Computed values

formula	symmetry	system	functional	remark	result	experimental value
ZB InP	-	sheared by +2.25% between the [001] and [110] axes	PBEsol+D3	-	electron effective mass 0.05 m_e	unstrained InP (zincblende, F-43m): electron mass = 0.08 m_e (298 K)
BSe	R3m, rhombohedral	-	v2-sregTM	-	calculated smallest direct gap 3.127 eV	-
Na6O7Si2	P2/c, monoclinic	-	DD-r²SCANH	-	calculated smallest direct gap 7.563 eV	-
WNb2S4Se2	P3m1	+1.5% biaxial strain in the (0001) plane	r²SCAN+D3(BJ)	-	density of states within about 0.2 eV of the Fermi level 0.668 states/eV per atom; energy relative to the unstrained cell 6.487 meV/atom; mean in-plane stress, positive in tension 3.390 GPa	-
GeLa	Cmcm, orthorhombic	-	DFT-LDA	-	density of states within about 0.2 eV of the Fermi level 0.890 states/eV per atom; mean Fermi velocity 3.063 10⁵ m/s	-
LaNi2Pd3	P6/mmm, hexagonal	-	DFT (PBEsol)	-	bulk modulus 153 GPa	-
Co6FeMn	Cmmm, orthorhombic	-	DFT (PBEsol)	doubtful	volume 10.3 Å³/atom	-
LaBiIn2O6	Pmn21	+1% biaxial strain in the (010) plane, other dimensions held	HSE06 hybrid DFT	-	onset of strong absorption (10 per μm) 4.443 eV; reflectance at 589 nm 16.05 %; refractive index at 589 nm 2.337; extinction coefficient at 589 nm 0.000; refractive index at 193 nm 2.539; extinction coefficient at 193 nm 1.295	-
BCu4Ni2Ti2	I4/mmm, tetragonal	in the Ti2Rh4Ni2B lattice	HSE06 hybrid DFT	-	calculated band gap 0.00 eV	-
anhydrous copper nitroprusside (C5CuFeN6O)	-	biaxially strained by -0.8% in the (110) plane	WC	-	magnetic moment 0.07 μB/atom	-
cubic CsPbBr3	Pm-3m	+1% uniaxial strain along [110]	DFT (PBEsol)	-	hole mass (harmonic mean over directions) 0.132 m_e; energy relative to the unstrained cell 0.164 meV/atom; uniaxial stress, positive in tension 0.141 GPa	unstrained CsPbBr3 (Pnma): hole mass = 0.24 m_e (single crystal, angle-resolved photoelectron spectroscopy)
Al2Cr3Ga2	Cmmm, orthorhombic	-	PET-OMat-S (machine-learned potential)	-	volume 14.3 Å³/atom	-
RbMnBiCl6	P312	-	r2SCAN meta-GGA	-	volume 32.5 Å³/atom	-
KCoSe2	C2/c	-	DFT (PBEsol)	not the ground state	density 4.449 g/cm³; mean distance to the nearest neighbour 2.518 Å; lattice constant a 6.959 Å; lattice constant b 11.07 Å; lattice constant c 5.390 Å; β of the conventional cell 113.1 °	-
As4C5	R3c, rhombohedral	-	r2SCAN meta-GGA	-	calculated band gap 2.08 eV	-
C10H20MgO12	P-1, triclinic	at a pressure of 0.5 GPa	r²SCAN+D3(BJ)	-	lowest optical phonon at the zone centre (negative if imaginary) 62.27 cm⁻¹	-
RhCu3Pd2	P4/mmm	-	DFT (PBEsol)	-	density of states within about 0.2 eV of the Fermi level 1.163 states/eV per atom; spin polarisation near the Fermi level -13.84 %; largest spin moment on one atom 0.381 μB	-
Pt3Te2	R32, rhombohedral	-	PET-OMat-S (machine-learned potential)	-	shear modulus (Hill average) 31.69 GPa; Young's modulus (Hill average) 86.65 GPa; elastic constant C11 156.6 GPa; elastic constant C12 94.28 GPa; elastic constant C13 77.24 GPa; elastic constant C33 167.1 GPa	-
Hg5S3SnTe3	Cm, monoclinic	-	DFT (PBEsol)	-	density 9.072 g/cm³; mean distance to the nearest neighbour 2.764 Å; lattice constant a 21.30 Å; lattice constant b 4.042 Å; lattice constant c 7.224 Å; β of the conventional cell 109.6 °	-
Ir5Ni	Pm	at 4 GPa	SG4	-	volume 13.4 Å³/atom	-
CrPbRh2	I4/mmm, tetragonal	-	DFT (PBEsol)	-	density of states within about 0.4 eV of the Fermi level 0.598 states/eV per atom; largest spin moment on one atom 2.791 μB; orbital moment of the most magnetic element -0.009 μB	-
HgPbS2	P4/mmm, tetragonal	in the PbCdS2 lattice	HSE06 hybrid DFT	-	calculated band gap 0.00 eV	-
SbSeBr	P3m1	P3m1 order with 12% unlike pairs	rev-vdW-DF2	-	density of states within about 0.4 eV of the Fermi level 0.410 states/eV per atom; energy relative to the P63mc order 152.0 meV/atom	-
AcLaSeTe3Tl2	C2/m, monoclinic	biaxially strained by +0.5% in the (001) plane	HSE06 hybrid DFT	-	electron effective mass 0.66 m_e	-
Fe3Ni12Pd	P4/mmm, tetragonal	-	r2SCAN meta-GGA	-	density of states within about 0.4 eV of the Fermi level 0.735 states/eV per atom; spin polarisation near the Fermi level -59.87 %; shear modulus (Hill average) 98.92 GPa; Young's modulus (Hill average) 256.2 GPa; elastic constant C11 289.5 GPa; elastic constant C12 172.5 GPa	-
AgAsCu2Se4	I-42m, tetragonal	-	SevenNet-l3i5 (machine-learned potential)	-	elastic constant C44 13.80 GPa; Poisson's ratio (Hill average) 0.394; longitudinal speed of sound in a polycrystal 3.517 km/s; transverse speed of sound in a polycrystal 1.474 km/s; elastic Debye temperature 173.1 K	-
In3Al2GaN5As	Cm	-1.5% uniaxial strain along [010], other dimensions held	DFT (PBEsol)	-	calculated band gap 0.00 eV	-
BaCdSe4Ti	P21/m, monoclinic	-	r2SCAN meta-GGA	-	hole mass (harmonic mean over directions) 1.122 m_e	-
FeIrSr	Imma, orthorhombic	-	SevenNet-0 (machine-learned potential)	-	lowest optical phonon at the zone centre (negative if imaginary) -84.40 cm⁻¹	-
K2PbMnV2O8	P-3m1	-	PBEsol+SOC	-	largest spin moment on one atom 4.391 μB; largest orbital moment on one atom, in size 0.004 μB	-
U2W	I4/mmm, tetragonal	-	HSE03	-	calculated band gap 0.00 eV	-
In4AlP4Sb	R3m	+1% uniaxial strain along [0001]	r2SCAN meta-GGA	-	volume 26.5 Å³/atom	-